First-principles data

At the MGGAC level, Cu1 Mg4 O5 (#71) shows a spin polarization near the Fermi level of -100 % and a maximum atom-resolved spin moment of 0.669 Bohr magnetons.
At the DFT (PBEsol) level, Ag2 Ba1 Cu2 Eu1 Ge4 (#21) (+2% strain applied along the [001] axis) shows a spin polarization near the Fermi level of 52.62 %, a maximum atom-resolved spin moment of 6.744 Bohr magnetons, an elastic strain energy of 1.815 meV per atom and a uniaxial stress (tension positive) of 1.478 GPa.
At the SOGGA level, Co1 Cu5 In4 (#156) (remark: doubtful) shows a spin polarization near the Fermi level of -34.03 %.
According to MVS, Co2 In2 Pd3 (#12) ((100) in-plane biaxial strain of -3%) has a spin polarization near the Fermi level of -55.28 % and a maximum atom-resolved spin moment of 1.869 Bohr magnetons.
At the DFT (r2SCAN) level, MoRu4Ge3 (I4/mmm) (remark: doubtful) shows a spin polarization near the Fermi level of 66.60 %.
At the rev-vdW-DF2 level, Cl2 F6 Ru1 (#148) shows a spin polarization near the Fermi level of 98.96 % and a maximum atom-resolved spin moment of 1.674 Bohr magnetons.
According to BEEF-vdW, Cr1 Fe2 S4 (#8) (remark: doubtful: the result may owe much to the strain of another method's geometry) has a spin polarization near the Fermi level of -47.00 % and a maximum atom-resolved spin moment of 2.785 Bohr magnetons.
At the r²SCAN+rVV10 level, FeSn2 (Fddd) shows a spin polarization near the Fermi level of -19.76 % and a maximum atom-resolved spin moment of 2.634 Bohr magnetons. In the lab, FeSn2 (I4/mcm) shows an ordered moment of 1.7 μB (for Fe, 5 K, magnetic structure in MAGNDATA).